SiP (C2/m) by r²SCAN+D3(BJ) -> shortest distance from P to its first shell of neighbours 2.254 Å, longest distance from P to its first shell of neighbours 2.290 Å
ScAl2GaN4 (Pmm2) by DFT-PBEsol -> elastic Debye temperature 650.1 K
CoPt8 (I4/mmm), P = 5 GPa by DFT-HSE06 -> theoretical band gap 0.00 eV
Nb4InSiC2 (P-6m2) by DFT-PBEsol -> formation energy -0.58 eV per atom
ScNbV4 (F-43m) by DFT-r2SCAN -> density 6.021 g/cm³, mean distance to the nearest neighbour 2.699 Å, lattice constant a 7.223 Å, mean distance from the Nb site to its 16 nearest neighbours 3.028 Å
C15 NbCr2, +0.5% biaxial strain parallel to (001) by DFT-r2SCAN -> density 7.889 g/cm³, mean distance to the nearest neighbour 2.579 Å, shortest distance from Cr to its first shell of neighbours 2.442 Å, longest distance from Cr to its first shell of neighbours 2.457 Å, strain normal to the (001) plane -0.686 % [observed: unstrained NbCr2 (Fd-3m): density = 7.76 g/cm³]
Mg2YSi2 (P4/mmm) by HSEsol -> density of states within about 0.2 eV of the Fermi level 0.255 states/eV per atom, shear modulus (Hill average) 49.29 GPa, Young's modulus (Hill average) 121.8 GPa, elastic constant C11 145.4 GPa, elastic constant C12 40.85 GPa, elastic constant C13 29.02 GPa
Sr2Zn2In2GaPb3 (C2) by DFT-PBEsol -> density of states within about 0.2 eV of the Fermi level 0.344 states/eV per atom, shear modulus (Hill average) 12.36 GPa, Young's modulus (Hill average) 33.77 GPa, Poisson's ratio (Hill average) 0.366, longitudinal speed of sound in a polycrystal 2.773 km/s, transverse speed of sound in a polycrystal 1.275 km/s
LaAuGa2 (R-3m) by HSE12s (remark: without LO-TO splitting) -> highest zone-center phonon frequency 179 cm⁻¹
TaAu2Cu (P4/mmm) by PET-OMat-S (machine-learned potential) -> bulk modulus 154 GPa
Hf2CoPtGe2 (P3m1) by DFT-HSE06 -> volume 16.4 Å³ per atom
LiGeNO (Pmmn) by BLYP (remark: doubtful) -> hole mass (harmonic mean over directions) 0.656 m_e
NiSn (P6/mmm) by vdW-DF2 -> lowest optical phonon at the zone centre (negative if imaginary) 62.89 cm⁻¹
Rh2AlSi2 (P-3m1) by MACE-MPA-0 (machine-learned potential) -> formation energy -0.72 eV per atom
Pb2SnMgSe4 (Pm) by DFT-PBEsol -> lowest optical phonon at the zone centre (negative if imaginary) 20.91 cm⁻¹
Cd6S2Te3Se (P1) by Stillinger-Weber (force field) -> shear modulus (Hill average) 26.10 GPa, Young's modulus (Hill average) 66.46 GPa, Poisson's ratio (Hill average) 0.273, longitudinal speed of sound in a polycrystal 3.862 km/s, transverse speed of sound in a polycrystal 2.157 km/s, elastic Debye temperature 231.1 K
D019 WCo3, -2% uniaxial deformation along [0001] by DFT-HSE06 (remark: doubtful) -> volume 11.4 Å³ per atom [observed: unstrained WCo3 (P63/mmc): volume = 11.69 Å³/atom (diffraction)]
In4NSbPAs (Cm) by DFT (LDA) -> volume 24.5 Å³ per atom
PtPbAsO6 (P312) by DFT-HSE06 -> bulk modulus 134 GPa
SrAg5 (P6/mmm), on the lattice of SrMg5 by DFT-r2SCAN (remark: without LO-TO splitting) -> highest zone-center phonon frequency 78 cm⁻¹
Hf2WSb (P4/mmm) by PET-OMat-S (machine-learned potential) -> lowest optical phonon at the zone centre (negative if imaginary) 91.05 cm⁻¹
CaInFeF6 (P312) by DFT-PBEsol -> elastic Debye temperature 220.8 K
cubic perovskite BaNbO3 (Pm-3m), P = 15 GPa by DFT-HSE06 -> density of states within about 0.2 eV of the Fermi level 0.161 states/eV per atom
AlAsSiSe (P3m1), -1% uniaxial deformation along [11-20] by r²SCAN+D3(BJ) -> volume 23.8 Å³ per atom